Within DFT-HSE06, GaNbO4 (C2/m) (+4.5% biaxial strain in the (010) plane) is found to have a lattice constant a of 13.04 Å, a lattice constant b of 3.648 Å, a lattice constant c of 6.902 Å, a density of 4.814 g/cm³, a mean distance to the nearest neighbour of 1.875 Å and a shortest distance from Ga to its first shell of neighbours of 1.926 Å. Experimentally, GaNbO4 (C2/m) has a = 12.66, b = 3.792, c = 6.615 Å (diffraction, on the paper's own axes).

Ta2Nb2CN (P3m1) (+2% biaxial strain in the (11-20) plane) was studied in DFT-r2SCAN, where its density of states within about 0.2 eV of the Fermi level equals 0.391 states/eV per atom, its energy relative to the unstrained cell equals 16.71 meV/atom and its mean in-plane stress, positive in tension equals 9.491 GPa.

orthorhombic Ir6Zn3Al2Ga intermetallic (Immm) was studied in MS-B86bl, where its volume equals 13.5 Å³ per atom.

Within MVS, trigonal BaSrCa2O2S2 (P3m1) (remark: doubtful) is found to have a hole mass (harmonic mean over directions) of 8.454 m_e.

Within HSEsol, NaLiHgF6 (P312) (remark: without LO-TO splitting) is found to have a top optical phonon of 478 cm⁻¹.

monoclinic CoPt2Cu intermetallic (C2/m) was studied in PBEsol+DMFT, where its largest lasting moment of a d shell in the paramagnet equals 1.739 μB and its largest instantaneous moment of a d shell equals 1.927 μB.

rhombohedral In2Al2PSb3 (R3m) (-1% biaxial strain parallel to (0001)) was studied in DFT-r2SCAN, where its strain normal to the (0001) plane equals 0.546 %.

EuAgSeF (P4/nmm) (+3% uniaxial strain along [110], other dimensions held) was studied in DFT-HSE06, where its largest spin moment on one atom equals 6.882 μB, its energy relative to the unstrained cell equals 4.859 meV/atom and its uniaxial stress, positive in tension equals 2.439 GPa.

Within DFT-r2SCAN, cubic W2MoCr intermetallic (Fm-3m) (remark: without LO-TO splitting) is found to have a top optical phonon of 280 cm⁻¹.

Within DFT-PBEsol, InAl4P3As2 (R3m) (at 1.5 GPa) is found to have a volume of 21.9 Å³ per atom.

Sc2Co2Al (Immm) was studied in MACE-MPA-0 (machine-learned potential), where its lowest optical phonon at the zone centre (negative if imaginary) equals 136.7 cm⁻¹.

orthorhombic zinc silicide (Zn4Si) (Cmmm) was studied in DFT-PBEsol, where its density of states within about 0.2 eV of the Fermi level equals 0.304 states/eV per atom, its Drude plasma energy (mean over directions) equals 8.257 eV and its resistivity times mean free path, ρλ (mean over directions) equals 8.683 10⁻¹⁶ Ω m².

rhombohedral sodium gallium selenide (NaGaSe2) (R-3m) was studied in vdW-DF-C09, where its hole mass (harmonic mean over directions) equals 0.498 m_e.

CaGa3 (Pm-3m) was studied in HSEsol, where its density of states within about 0.2 eV of the Fermi level equals 0.351 states/eV per atom, its mean Fermi velocity equals 9.772 10⁵ m/s, its shear modulus (Hill average) equals 39.83 GPa, its Young's modulus (Hill average) equals 95.41 GPa, its elastic constant C11 equals 97.37 GPa and its elastic constant C12 equals 30.19 GPa.

tetragonal LaAgMg3In2 intermetallic (P-4m2) was studied in DFT-PBEsol, where its volume equals 24.4 Å³ per atom.

rhombohedral sodium silver aluminum fluoride (NaAg2AlF6) (R-3) was studied in DFT-PBEsol, where its mean electronic relative permittivity equals 2.661, its long-wavelength refractive index (mean over directions) equals 1.631 and its birefringence (extraordinary less ordinary index) equals 0.004.

Within HISS, tetragonal Pb2SiO4 (I4/mmm) is found to have a calculated band gap of 2.56 eV.

tetragonal TaIn3 intermetallic (I4/mmm) was studied in DFT-HSE06, where its volume equals 20.6 Å³ per atom.

trigonal TePI (P3m1) was studied in rVV10, where its elastic constant C13 equals 16.19 GPa, its elastic constant C33 equals 36.93 GPa, its elastic constant C44 equals 13.87 GPa and its Poisson's ratio (Hill average) equals 0.259.

trigonal hafnium chromium nitride (Hf2CrN) (P-3m1) was studied in DFT-r2SCAN, where its volume equals 15.5 Å³ per atom.

Within DFT-HSE06, tetragonal tungsten tantalum boride (W2TaB2) (P4/mbm) is found to have a volume of 11.8 Å³ per atom.

cubic ScTiCo4 intermetallic (F-43m) was studied in DFT-HSE06 (remark: doubtful: it includes the strain energy of another functional's geometry), where its energy of formation equals 0.28 eV per atom.

Within DFT-HSE06, HfNb4Mo (Amm2) is found to have an energy of formation of 0.02 eV per atom.

Within DFT (LDA), CsKTa2O6 (Fm-3m) is found to have an energy of formation of -2.91 eV per atom.

Ca4ZnCuO6 (C2/m) was studied in DFT-PBEsol, where its bulk modulus equals 119 GPa.

tetragonal IrPt4 intermetallic (I4/m) (uniaxial [110] strain of -1%) was studied in DFT-PBEsol (remark: without LO-TO splitting), where its top optical phonon equals 184 cm⁻¹.

trigonal Ge4Sn2SeTe5 (P3m1) was studied in MACE-MPA-0 (machine-learned potential), where its lowest optical phonon at the zone centre (negative if imaginary) equals 24.48 cm⁻¹.

Within DFT-HSE06, rhombohedral NaGeAs (R3m) (cell parameters taken from NaGeP) is found to have a calculated band gap of 1.08 eV.

Within DFT-HSE06, orthorhombic VAg2 intermetallic (Cmcm) (remark: not the ground state; doubtful: the cell isn't fully relaxed) is found to have a volume of 17.7 Å³ per atom.

Within LAK, trigonal MgPb2SSe2 (P-3m1) is found to have an energy of formation of -0.88 eV per atom.

Within TPSS, cubic rubidium nickel fluoride (Rb2NiF6) (Fm-3m) is found to have a calculated band gap of 2.06 eV.

Within rev-vdW-DF2, Sr4GeTeI2 (P2/m) (+3% uniaxial strain along [100]) is found to have a volume of 39.0 Å³ per atom.